Computed values

GeSi4C4Sn in Cm / r2SCAN / lattice parameter a 11.24 Å / b lattice parameter 3.227 Å / c-axis lattice parameter 8.314 Å
MoCoSi in F-43m / PBE / lattice parameter a 5.545 Å
LiHS in Pmc2_1 / PBEsol / lattice parameter a 6.109 Å / b lattice parameter 3.865 Å / c-axis lattice parameter 7.725 Å [observed: a = 6.149, b = 3.938, c = 7.834 Å (diffraction, on the paper's own axes)]
MnP-type IrSi / PBEsol / lattice parameter a 5.531 Å / b lattice parameter 3.232 Å / c-axis lattice parameter 6.260 Å / crystallographic density D_x 13.07 g cm⁻³ / mean distance to the closest neighbouring atom 2.409 Å / shortest interatomic distance 2.409 Å [observed: a = 5.546 Å (powder, on the paper's own axes), density 13.065 g/cm³ (X-ray)]
rhombohedral Ni3S2, chlorine incorporated on the sulfur sublattice, under -3% of biaxial strain in the (0001) plane, 7.14% Cl / PBE / lattice parameter a 5.551 Å / c-axis lattice parameter 7.359 Å / average distance from the dopant site to its 6 nearest neighbors 2.339 Å / lattice volume change on a per-atom basis 0.629 %
WMoSe4 in P-3m1, niobium incorporated on the tungsten sublattice, 1 in 6 / PBE+D3(BJ) / lattice parameter a 3.292 Å / c-axis lattice parameter 25.33 Å / average distance from the dopant site to its 6 nearest neighbors 2.562 Å / lattice volume change on a per-atom basis 0.261 %
BaPt2S3 in P41212 / PBE / lattice parameter a 6.876 Å / c-axis lattice parameter 12.43 Å [observed: a = 6.765, c = 12.349 Å (diffraction)]
GaAlN2 in P-4m2 / PBEsol / lattice parameter a 3.141 Å / c-axis lattice parameter 8.851 Å
NiTe2, (10-10)-cut slab, about 10 Å thick / PBEsol / lattice parameter a 3.828 Å / b lattice parameter 5.151 Å / mean distance to the closest neighbouring atom 2.501 Å
AlBNSb in R3m / PBEsol / lattice parameter a 3.395 Å / c-axis lattice parameter 17.34 Å / crystallographic density D_x 4.994 g cm⁻³ / mean distance to the closest neighbouring atom 1.842 Å / shortest interatomic distance 1.566 Å
InAl3O6 in R3, zinc incorporated on the indium sublattice, 1 in 4 / PBEsol / lattice parameter a 4.942 Å / c-axis lattice parameter 13.29 Å / average distance from the dopant site to its 6 nearest neighbors 2.124 Å / lattice volume change on a per-atom basis -1.123 %
In2AlGaO6 in Cm / PBEsol / lattice parameter a 12.93 Å / b lattice parameter 3.202 Å / c-axis lattice parameter 5.971 Å / crystallographic density D_x 5.790 g cm⁻³ / mean distance to the closest neighbouring atom 1.873 Å / conventional-cell β 101.4 °
B2 RuSi, aluminum incorporated on the silicon sublattice, 1 in 16 / PBEsol / lattice parameter a 2.912 Å / average distance from the dopant site to its 8 nearest neighbors 2.555 Å / lattice volume change on a per-atom basis 0.077 %
TiCr3Al2C2 in P3m1, Nb substituting for Cr (site 3 of 3), 16.7% Nb / PBEsol / lattice parameter a 2.906 Å / c-axis lattice parameter 12.99 Å / average distance from the dopant site to its 3 nearest neighbors 2.154 Å / lattice volume change on a per-atom basis 4.206 %
Sc3GaN4 in R-3m, O substituting for N (next to 3 Ga and 3 Sc), 1 in 16 / r2SCAN / lattice parameter a 3.140 Å / c-axis lattice parameter 30.51 Å / average distance from the dopant site to its 6 nearest neighbors 2.255 Å / lattice volume change on a per-atom basis -0.107 %
VTaNbC3 in P3m1 / LDA / lattice parameter a 3.071 Å / c-axis lattice parameter 7.438 Å
TaWSe4 in P-6m2, bismuth incorporated on the selenium sublattice (next to 3 Ta), 6.25% Bi / PBE+D3(BJ) / lattice parameter a 3.326 Å / c-axis lattice parameter 13.11 Å / average distance from the dopant site to its 3 nearest neighbors 3.002 Å / lattice volume change on a per-atom basis 2.209 %
GaAl2As2P in P3m1 / r2SCAN / lattice parameter a 3.966 Å / c-axis lattice parameter 9.706 Å
pyrite-type SiP2 in Pa-3 / PBEsol / lattice parameter a 5.699 Å / crystallographic density D_x 3.231 g cm⁻³ / mean distance to the closest neighbouring atom 2.241 Å / shortest interatomic distance 2.165 Å [observed: a = 5.681 Å (diffraction)]
PbSi5 in P3m1, aluminum incorporated on the lead sublattice, 1 in 4 / r2SCAN / lattice parameter a 3.950 Å / c-axis lattice parameter 9.908 Å / average distance from the dopant site to its 4 nearest neighbors 2.413 Å / lattice volume change on a per-atom basis -2.469 %
B20 CoSi, aluminum incorporated on the silicon sublattice, 1 in 16 / PBE / lattice parameter a 4.451 Å / average distance from the dopant site to its 13 nearest neighbors 2.575 Å / lattice volume change on a per-atom basis 0.648 %
Ga3Al2P3As2 in Cm, Ge substituting for Al (next to 1 As and 3 P), 1 in 6 / r2SCAN / lattice parameter a 12.97 Å / b lattice parameter 3.937 Å / c-axis lattice parameter 9.638 Å / average distance from the dopant site to its 4 nearest neighbors 2.446 Å / lattice volume change on a per-atom basis 0.523 %
Hf4TaC5 in I4/m / r2SCAN / lattice parameter a 7.265 Å / c-axis lattice parameter 4.594 Å
GaAlO3 in R-3 / PBE / lattice parameter a 4.929 Å / c-axis lattice parameter 13.40 Å
Sn3Ge2Si in P3m1, phosphorus incorporated on the germanium sublattice (next to 4 Sn), 12.5% P / PBE / lattice parameter a 4.360 Å / c-axis lattice parameter 10.66 Å / average distance from the dopant site to its 4 nearest neighbors 2.662 Å / lattice volume change on a per-atom basis 0.287 %
GeSe2 in I-42d / PBE / lattice parameter a 6.044 Å / c-axis lattice parameter 9.648 Å / crystallographic density D_x 4.346 g cm⁻³ / mean distance to the closest neighbouring atom 2.402 Å / shortest interatomic distance 2.402 Å [observed: a = 5.731, c = 9.691 Å (powder X-ray diffraction); GeSe2 (orthorhombic): density 4.345 g/cm³]
Mg2AlNbO6 in R3 / PBE / lattice parameter a 5.088 Å / c-axis lattice parameter 13.99 Å
GaVC2 in Cm / PBEsol / lattice parameter a 25.95 Å / b lattice parameter 3.278 Å / c-axis lattice parameter 5.570 Å
ZrTiO4 in C2/m, antimony incorporated on the titanium sublattice, 1 in 6 / PBEsol / lattice parameter a 10.92 Å / b lattice parameter 3.906 Å / c-axis lattice parameter 7.820 Å / average distance from the dopant site to its 6 nearest neighbors 2.010 Å / lattice volume change on a per-atom basis 1.734 %
Ga2NP in R3m / PBEsol / lattice parameter a 3.510 Å / c-axis lattice parameter 17.48 Å / crystallographic density D_x 4.926 g cm⁻³ / mean distance to the closest neighbouring atom 2.064 Å / shortest interatomic distance 1.952 Å
Sc2InGaO6 in R3, cadmium incorporated on the gallium sublattice, 1 in 4 / PBE / lattice parameter a 5.373 Å / c-axis lattice parameter 14.51 Å / average distance from the dopant site to its 6 nearest neighbors 2.270 Å / lattice volume change on a per-atom basis 2.520 %
RuO2 in P4_2/mnm, fluorine incorporated on the oxygen sublattice, 1 in 16 / r2SCAN / lattice parameter a 4.497 Å / c-axis lattice parameter 3.124 Å / average distance from the dopant site to its 3 nearest neighbors 2.090 Å / lattice volume change on a per-atom basis 1.007 %